Calculated properties

CuScSTe (Pmm2, #25), -3% uniaxial strain parallel to [001] / DFT (r2SCAN) (remark: without LO-TO splitting) / top optical phonon 369 cm-1
LaCu2In (Fm-3m) / DFT (r2SCAN) (remark: without LO-TO splitting) / top optical phonon 151 cm-1
AlIr2Mg (Fm-3m, #225) / PW91 (remark: without LO-TO splitting) / top optical phonon 363 cm-1
PtCoPd2Ge4 (Pm, #6) / MACE-MPA-0 (machine-learned potential) (remark: without LO-TO splitting) / top optical phonon 233 cm-1
TaCr5N6 (P-6m2) / PET-OMat-S (machine-learned potential) (remark: without LO-TO splitting) / top optical phonon 655 cm-1
TiSSe, 2D sheet / DFT (PBE) (remark: without LO-TO splitting) / top optical phonon 359 cm-1
hexagonal-diamond Ge (P6_3/mmc, #194), applied [11-20]–[0001] shear of +2.4% / PET-MAD-S 1.6 (machine-learned potential) (remark: without LO-TO splitting) / top optical phonon 290 cm-1; vs measured: unstrained Ge (4-layer polytype, P63/mmc): highest zone-centre phonon = 299 cm⁻¹ (powder, Raman)
Pt2NiRu (P4/mmm, #123) / DFT (PBEsol) (remark: without LO-TO splitting) / top optical phonon 223 cm-1
ZnMgO2 (P3m1, #156), under biaxial strain of +0.8% in the (0001) plane / RPBE (remark: without LO-TO splitting) / top optical phonon 503 cm-1
AlB2-type YB2 (P6/mmm), +1.6% biaxial strain in the (0001) plane / DFT (PBE) (remark: without LO-TO splitting) / top optical phonon 589 cm-1
C, 2D sheet / SCC-DFTB+LJ (tight binding) (remark: without LO-TO splitting) / top optical phonon 1776 cm-1
CaPd2As2 (I4/mmm), -3% biaxial strain in the (001) plane / DFT (PBEsol) (remark: without LO-TO splitting) / top optical phonon 253 cm-1
TaSi5C6 (P3m1, #156) / GFN1-xTB (tight binding) (remark: without LO-TO splitting) / top optical phonon 816 cm-1
cubic InN, under biaxial strain of -3% in the (001) plane / DFT (r2SCAN) (remark: without LO-TO splitting) / top optical phonon 495 cm-1; vs measured: InN (F-43m): highest zone-centre phonon = 457 cm⁻¹ (film, Raman scattering)
trigonal Te, under biaxial strain of -1.5% in the (11-20) plane / PET-MAD-S 1.6+D3(BJ) (machine-learned potential) (remark: without LO-TO splitting) / top optical phonon 137 cm-1; vs measured: unstrained Te (P3121): highest zone-centre phonon = 141.2 cm⁻¹ (powder, Raman)
CaIn2Te4 (I-4) / SevenNet-l3i5+D3(BJ) (machine-learned potential) (remark: without LO-TO splitting) / top optical phonon 174 cm-1